{"compound": "rhombohedral Mg3Zn4O7", "space_group": "No. 160", "system": "ordering with R3m symmetry, 14% of pairs unlike", "method": "PBE", "formation energy [eV per atom]": -1.9}
{"compound": "rhombohedral BaSnO2F2", "space_group": "No. 160", "method": "PBE", "formation energy [eV per atom]": -2.3}
{"compound": "hexagonal lithium chloride", "space_group": "No. 194", "method": "SCAN", "formation energy [eV per atom]": -2.0, "experiment": "LiCl (Fm-3m): formation enthalpy -408.5 kJ/mol (compiled standard enthalpy)"}
{"compound": "cubic V3Co", "space_group": "No. 223", "method": "PET-OMat-S (machine-learned potential)", "formation energy [eV per atom]": -0.2}
{"compound": "orthorhombic Y2CuMn3Ge4", "space_group": "No. 25", "method": "PBE", "formation energy [eV per atom]": -0.5}
{"compound": "Ta3SnS6", "space_group": "P63/mcm", "method": "WC", "remark": "doubtful: it includes the strain energy of another functional's geometry", "formation energy [eV per atom]": -1.1}
{"compound": "orthorhombic Cd2SbNbAs4", "space_group": "No. 25", "method": "revTPSS", "formation energy [eV per atom]": 0.1}
{"compound": "tetragonal ordered PbTi0.5Hf0.5O3", "space_group": "No. 123", "method": "AM05", "remark": "doubtful: it includes the strain energy of another functional's geometry", "formation energy [eV per atom]": -2.5}